Computed values

| Compound | Symmetry | System | Method | Remark | Result | experimental value |
|---|---|---|---|---|---|---|
| monoclinic Na₂In₂GeSe₆ | Cc, no. 9 | - | r²SCAN+rVV10 | - | cohesive energy E_coh 3.35 eV atom⁻¹ | - |
| monoclinic NaCrSi₂O₆ | C2/c, no. 15 | - | revPBE | in its own antiferromagnetic order | net magnetic moment μ 0.00 μB per atom | - |
| rock-salt BaSe | - | - | BEEF-vdW | - | shear modulus (isotropic average) 20.9 GPa; isotropic modulus of elasticity E 52.0 GPa; polycrystalline Poisson's ratio ν 0.246; single-crystal elastic constant C11 77.2 GPa; single-crystal elastic constant C12 12.6 GPa; single-crystal elastic constant C13 12.6 GPa | - |
| monoclinic Ca₄GdO(BO₃)₃ | Cm, no. 8 | - | r²SCAN+D3, with HSE06's ε∞ | - | static k value 10.1 | static permittivity = 13.3 (along b, capacitance at 100 kHz) |
| orthorhombic potassium niobium oxide (KNb₃O₈) | Cmcm, no. 63 | - | GGA-PBE | the highest of several in any direction | ω_LO(Γ) 964 cm-1 | - |
| orthorhombic erbium bismuth tungsten oxide (ErBiW₂O₉) | Pnma, no. 62 | - | GGA-PBE | - | cell length a 32.357 Å; unit-cell parameter b 5.696 Å; c 3.959 Å | a = 32.112, b = 5.64, c = 3.958 Å (293 K, diffraction, on the paper's own axes) |
| orthorhombic iridium selenide (IrSe₂) | Pnma, no. 62 | - | r²SCAN | - | computed electronic band gap 0.23 eV | optical gap = 1.0 eV (orthorhombic, polycrystal, p-type, approximate value) |
| CoCO3 | R-3c | - | vdW-DF-cx | - | cell length a 4.641 Å; c 14.679 Å | a = 4.658, c = 14.958 Å (calcite type (cobalticalcite), 299 K, X-ray diffraction) |
| hexagonal PrNi₅ intermetallic | P6/mmm, no. 191 | - | r²SCAN+D4 | 4f moments left out | μ_spin(Ni) 0.49 μB | - |
| alpha-ZrW₂O₈ | - | - | r²SCAN+rVV10 | - | single-crystal elastic constant C33 156 GPa; single-crystal elastic constant C44 25.8 GPa; single-crystal elastic constant C66 25.8 GPa | C44 = 29.4 GPa (0 K, resonant ultrasound) |
| monoclinic NaLiHSiB₃O₈ | P2₁/c, no. 14 | - | r²SCAN+D3 | - | ΔH_f -2.54 eV atom⁻¹ | - |
| double perovskite Ca₂InNbO₆ | - | geometry from r2SCAN plus rVV10 nonlocal correlation | r²SCAN | - | electronic part of the relative permittivity (ε_el) 4.38 | - |